Computed values

Q: What does rMS-RPBEl give for LaZrN2 (P4/mmm)?
A: The computed band gap is 0.00 eV.

Q: What does r²SCAN give for wurtzite ZnTe (P63mc) (-2.4% biaxial strain in the (10-10) plane)?
A: The computed band gap is 1.73 eV.
As measured, ZnTe (P63mc) has a band gap of 2.3 eV (nanostructure, micro-photoluminescence of single nanowires at room temperature).

Task: estimate the optB88-vdW result for Ga2Ni (No. 123).
Answer: computed band gap 0.00 eV

Q: What does PBEsol give for MgSe (No. 217)?
A: The computed band gap is 2.64 eV.
When MgSe (zinc blende, F-43m) is measured, the band gap is 4.05 eV (300 K).

Task: estimate the HSE06 result for Ni5GeSi (No. 123).
Answer: computed band gap 0.00 eV

Q: What does PBEsol give for In2S3 (No. 9)?
A: The computed band gap is 1.55 eV.
Experiment gives In2S3 (β, I41/amd) a band gap of 2.0 eV (direct).

Q: What does LDA give for W2MoSe3STe2 (P1) (P1 order with 38% unlike pairs)?
A: The computed band gap is 0.90 eV.

Task: estimate the r²SCAN+rVV10 result for WSn4C5 (P3m1).
Answer: computed band gap 0.00 eV

Q: What does HSE06 give for ordered In0.25Al0.75P0.25As0.75 (No. 25) (-0.8% strain applied along the [001] axis)?
A: The computed band gap is 1.95 eV.

Task: estimate the GW (G0W0@r²SCAN) result for HMnOBr (No. 26) (in the HMnOCl lattice).
Answer: computed band gap 4.26 eV

Task: estimate the PBEsol result for Zn2SnO4 (I-42d) (at 2.5 GPa).
Answer: computed band gap 0.70 eV

Task: estimate the evGW0@r²SCAN result for ordered Cs0.4Na0.2Li0.4Br (No. 1) (+1.5% strain applied along the [100] axis) (remark: doubtful: the cell's symmetry or starting geometry may have kept it from a lower structure).
Answer: computed band gap 7.05 eV

Task: estimate the rVV10 result for CH4 (No. 217) (under 0.5 GPa pressure).
Answer: computed band gap 7.70 eV

Q: What does r²SCAN give for ZnNiC4N4 (No. 132) (under 9 GPa pressure)?
A: The computed band gap is 2.75 eV.

Task: estimate the WC result for AlB2 (No. 191) (in the MgB2 lattice).
Answer: computed band gap 0.00 eV

Q: What does PBEsol give for Al3Co6Y2B (No. 187)?
A: The computed band gap is 0.00 eV.